{"compound": "CGaTc2", "space_group": "P63/mmc, No. 194", "method": "r2SCAN", "largest atomic moment [μB]": 0.54, "magnetisation [T]": 0.35, "size of the spin polarisation at Fermi level [%]": 12, "lead of parallel spins over the best other order [meV per magnetic atom]": 21}
{"compound": "Be7FeMn4", "space_group": "P-3m1, No. 164", "method": "r2SCAN", "largest atomic moment [μB]": 3.46, "magnetisation [T]": 0.00, "size of the spin polarisation at Fermi level [%]": 0.0, "lead of parallel spins over the best other order [meV per magnetic atom]": -103}
{"compound": "CoVO3", "space_group": "P-1", "method": "r²SCAN+U", "largest atomic moment [μB]": 2.53, "magnetisation [T]": 0.00, "lead of parallel spins over the best other order [meV per magnetic atom]": -24}
{"compound": "Ba3CuO5Pd", "space_group": "Cmmm, No. 65", "method": "r2SCAN", "largest atomic moment [μB]": 0.48, "magnetisation [T]": 0.00, "lead of parallel spins over the best other order [meV per magnetic atom]": -73}
{"compound": "F10Fr2Rb2V3", "space_group": "C2/m, No. 12", "method": "r²SCAN+U", "largest atomic moment [μB]": 2.22, "magnetisation [T]": 0.00, "lead of parallel spins over the best other order [meV per magnetic atom]": -77}
{"compound": "KMnO2", "space_group": "C2/m", "method": "r²SCAN+rVV10", "largest atomic moment [μB]": 3.22, "magnetisation [T]": 0.00, "lead of parallel spins over the best other order [meV per magnetic atom]": -67}
{"compound": "As4Fe3Mn", "space_group": "P21/m, No. 11", "method": "r2SCAN", "largest atomic moment [μB]": 3.18, "magnetisation [T]": 0.00, "size of the spin polarisation at Fermi level [%]": 0.0, "lead of parallel spins over the best other order [meV per magnetic atom]": -70}
{"compound": "Sr2FeRuO6", "space_group": "I4/mmm", "method": "r2SCAN", "largest atomic moment [μB]": 3.74, "magnetisation [T]": 0.00, "lead of parallel spins over the best other order [meV per magnetic atom]": -106}
{"compound": "Na4NiTaO6", "space_group": "C2", "method": "r²SCAN+U", "remark": "the magnetic order is undecided", "largest atomic moment [μB]": 1.10, "magnetisation [T]": 0.00, "lead of parallel spins over the best other order [meV per magnetic atom]": 0.0}
{"compound": "CNaY2", "space_group": "P-3m1, No. 164", "method": "r2SCAN", "largest atomic moment [μB]": 0.09, "magnetisation [T]": 0.09, "size of the spin polarisation at Fermi level [%]": 21, "lead of parallel spins over the best other order [meV per magnetic atom]": 13}
{"compound": "Mn4Sb2Se", "space_group": "P42/nmc", "method": "r²SCAN+rVV10", "largest atomic moment [μB]": 4.23, "magnetisation [T]": 0.00, "lead of parallel spins over the best other order [meV per magnetic atom]": -255}
{"compound": "LaMnPb", "space_group": "P4/nmm", "method": "r2SCAN", "largest atomic moment [μB]": 4.26, "magnetisation [T]": 0.00, "size of the spin polarisation at Fermi level [%]": 0.0, "lead of parallel spins over the best other order [meV per magnetic atom]": -110}
{"compound": "CdCoO6Tc2", "space_group": "R-3, No. 148", "method": "r²SCAN+U", "largest atomic moment [μB]": 2.50, "magnetisation [T]": 0.00, "lead of parallel spins over the best other order [meV per magnetic atom]": -104}
{"compound": "Cl6LiNiRh", "space_group": "R3, No. 146", "method": "r2SCAN", "remark": "the magnetic order is undecided", "largest atomic moment [μB]": 1.60, "magnetisation [T]": 0.12, "lead of parallel spins over the best other order [meV per magnetic atom]": 0.0}
{"compound": "Br2F2Ru", "space_group": "Cmmm, No. 65", "method": "r²SCAN+rVV10", "largest atomic moment [μB]": 1.09, "magnetisation [T]": 0.00, "lead of parallel spins over the best other order [meV per magnetic atom]": -31}
{"compound": "LiN4Nb2", "space_group": "Pmm2, No. 25", "method": "r2SCAN", "largest atomic moment [μB]": 0.45, "magnetisation [T]": 0.12, "size of the spin polarisation at Fermi level [%]": 100, "lead of parallel spins over the best other order [meV per magnetic atom]": 4.2}
{"compound": "NbSiTi", "space_group": "I4/mmm, No. 139", "method": "r2SCAN", "remark": "the magnetic order is undecided", "largest atomic moment [μB]": 0.37, "magnetisation [T]": 0.12, "size of the spin polarisation at Fermi level [%]": 30, "lead of parallel spins over the best other order [meV per magnetic atom]": 0.0}
{"compound": "F6Mn2V", "space_group": "C2/m, No. 12", "method": "r²SCAN+U", "largest atomic moment [μB]": 4.28, "magnetisation [T]": 0.00, "lead of parallel spins over the best other order [meV per magnetic atom]": -10}
{"compound": "Ba3Fe3O7", "space_group": "C2/c, No. 15", "method": "r2SCAN", "largest atomic moment [μB]": 3.52, "magnetisation [T]": 0.00, "lead of parallel spins over the best other order [meV per magnetic atom]": -83}
{"compound": "AsCuEu", "space_group": "I41md, No. 109", "method": "r2SCAN", "largest atomic moment [μB]": 6.79, "magnetisation [T]": 1.30, "size of the spin polarisation at Fermi level [%]": 100, "lead of parallel spins over the best other order [meV per magnetic atom]": 24, "experimental value": "AsCuEu (hexagonal BeZrSi-type, P63/mmc): ordered moment = 6.95 μB (for Eu, 1.5 K, powder neutron diffraction), saturation moment per atom = 2.347 μB (single crystal, in a saturating field, 2 K, magnetometry)"}
{"compound": "Gd2MgSb4", "space_group": "P-4m2, No. 115", "method": "r²SCAN+rVV10", "largest atomic moment [μB]": 7.11, "magnetisation [T]": 0.00, "size of the spin polarisation at Fermi level [%]": 0.0, "lead of parallel spins over the best other order [meV per magnetic atom]": -9}
{"compound": "AlCo3Y2", "space_group": "R-3m, No. 166", "method": "r2SCAN", "largest atomic moment [μB]": 1.72, "magnetisation [T]": 0.45, "size of the spin polarisation at Fermi level [%]": 19, "lead of parallel spins over the best other order [meV per magnetic atom]": 9}
{"compound": "CoLaN", "space_group": "P63/mmc, No. 194", "method": "r2SCAN", "largest atomic moment [μB]": 1.18, "magnetisation [T]": 0.00, "size of the spin polarisation at Fermi level [%]": 0.0, "lead of parallel spins over the best other order [meV per magnetic atom]": -33.2}
{"compound": "Cs2F6NiPd", "space_group": "R-3m, No. 166", "method": "r²SCAN+U", "largest atomic moment [μB]": 1.74, "magnetisation [T]": 0.14, "lead of parallel spins over the best other order [meV per magnetic atom]": -71}
{"compound": "Ba2O2Pt", "space_group": "I4/m, No. 87", "method": "HSE06", "largest atomic moment [μB]": 0.77, "magnetisation [T]": 0.00}
{"compound": "Br6LiMnRu", "space_group": "P-1, No. 2", "method": "r²SCAN+U+rVV10", "largest atomic moment [μB]": 4.50, "magnetisation [T]": 0.00, "lead of parallel spins over the best other order [meV per magnetic atom]": -3}
{"compound": "Ni2Mn3O8", "space_group": "P4332", "method": "r²SCAN+U", "remark": "the magnetic order is undecided", "largest atomic moment [μB]": 2.65, "magnetisation [T]": 0.78, "lead of parallel spins over the best other order [meV per magnetic atom]": -20}
{"compound": "O3VZn", "space_group": "Cmcm, No. 63", "method": "PBEsol", "largest atomic moment [μB]": 0.64, "magnetisation [T]": 0.00, "lead of parallel spins over the best other order [meV per magnetic atom]": -3}
{"compound": "CdScCrO4", "space_group": "P-4m2", "method": "r2SCAN", "largest atomic moment [μB]": 2.43, "magnetisation [T]": 0.00, "lead of parallel spins over the best other order [meV per magnetic atom]": -1}
{"compound": "Ni3TeO6 (nickel orthotellurate)", "space_group": "R3, No. 146", "method": "r2SCAN", "largest atomic moment [μB]": 1.64, "magnetisation [T]": 0.23, "lead of parallel spins over the best other order [meV per magnetic atom]": -17, "experimental value": "ordered moment = 1.93 μB (for Ni, taken as equal on the three Ni sites, at 1.5 K, by neutron diffraction, on a powder)"}
{"compound": "CrCs2Ni2S4", "space_group": "Cmcm, No. 63", "method": "PBE", "largest atomic moment [μB]": 2.96, "magnetisation [T]": 0.00, "lead of parallel spins over the best other order [meV per magnetic atom]": -187.6}
{"compound": "WF4 (tungsten tetrafluoride)", "space_group": "Fmmm, No. 69", "method": "r²SCAN+U+rVV10", "largest atomic moment [μB]": 0.87, "magnetisation [T]": 0.00, "lead of parallel spins over the best other order [meV per magnetic atom]": -63}